PET-OMat-S (machine-learned potential) gives Pd₃AuZn₄ (P4/mmm, tetragonal) a G_VRH of 35.39 GPa, a Young's modulus E in the Hill approximation of 97.26 GPa, a stiffness matrix element C11 of 171.1 GPa, a stiffness matrix element C12 of 98.21 GPa, a stiffness matrix element C13 of 119.8 GPa and a stiffness matrix element C33 of 141.3 GPa.
HISS+SOC predicts that LaSe₂ (0 0 1) (P2₁/c, monoclinic) (slab thickness = 4.2 Å) has a valence band maximum below the vacuum level of 6.76 eV.
DD-RSH-CAM predicts that a neutral Tl interstitial (Tlᵢ) in Na₂AgTlF₆ (R3, rhombohedral) (30-atom supercell) (remark: doubtful) has a calculated width of the largest electronic gap close to EF of 1.201 eV, a calculated HOMO-LUMO energy gap ΔEHL of 0.000 eV, a net spin magnetization integrated over the cell of 0.500 μ_B and a max. atomic spin moment ms of 0.279 μ_B.
HSE12 gives HgTlCl (1 0 0) (P4/nmm, tetragonal) (slab thickness = 4.4 Å) (remark: doubtful: it includes the strain energy of another functional's geometry) a surface energy γ of 0.10 J/m2.
HSE06 predicts that the (100) surface of EuIr2Si2 (I4/mmm) (6.1 Å film) has a magnetic moment of 1.35 Bohr magnetons per atom.
PBEsol gives the (110) surface of Heusler Co2MnGa (Fm-3m) (8.0 Å film) a magnetic moment of 1.08 Bohr magnetons per atom.
PBEsol gives a neutral Ge vacancy (VGe) (site 3 of 4) in Rh₃IrGe₄ (Pm, monoclinic) (32-atom supercell) a DOS near EF (about ±0.4 eV) of 0.522 states/eV per atom.
MS1 gives a (10-10) film of CaLa₂Te₃ (roughly 12 Å in thickness, corresponding to a {211} face of the cubic parent) a vacuum work function of 3.08 eV.
HSE06 gives LaRhGeO (P4/nmm, tetragonal) a calculated electronic band gap of 0.00 eV.
Measurements on PtSi (Pnma) find a formation enthalpy of -120 kJ/mol (298.15 K). AM05 gives MnP-type PtSi (remark: doubtful: it includes the strain energy of another functional's geometry) a formation energy of -0.75 eV/atom.
r2SCAN gives substitutional Nb (NbAg) in 2H-Ag (1 out of 36) (remark: doubtful) a DOS near EF (about ±0.4 eV) of 0.366 states/eV per atom.
PBEsol gives a neutral F vacancy (VF) (site 1 of 2) in Ba₂AuTe₂F₂ (P4̄m2, tetragonal) (pure-element reservoirs, 28-atom supercell) a ΔEf of 4.36 eV.
PBEsol gives a neutral Li interstitial (Liᵢ) in Li₃RhH₄ (Cmcm, orthorhombic) (pure-element reservoirs, 48-atom supercell) a ΔEf of -0.30 eV.
r2SCAN gives Ni₂AgSn₄ (101̄1) (R3̄m, rhombohedral) (slab thickness = 10.9 Å) a DOS near EF (about ±0.2 eV) of 0.396 states/eV per atom.
SG4 gives LaYO₃ (101̄1) (R3̄, rhombohedral) (slab thickness = 9.8 Å) (remark: doubtful: it includes the strain energy of another functional's geometry) a surface energy γ of 1.19 J/m2.
HSE06 gives BaSr₅TiO₈ (P1, triclinic) (closely spaced dopants) a calculated width of the largest electronic gap close to EF of 4.205 eV, a calculated HOMO-LUMO energy gap ΔEHL of 4.205 eV and an E_int of the pair (< 0 for attraction) of -0.108 eV.